Simulation summary

formula, symmetry, method, remark, average volume per atom [Å^3/atom], expt.
tetragonal SiSe2, I4/mcm, PBEsol+D3(BJ), doubtful: it relaxed to a cell whose proportions differ from the given one's by over 8%, 27.0, SiSe2 (Ibam): volume = 28.25 Å³/atom (diffraction)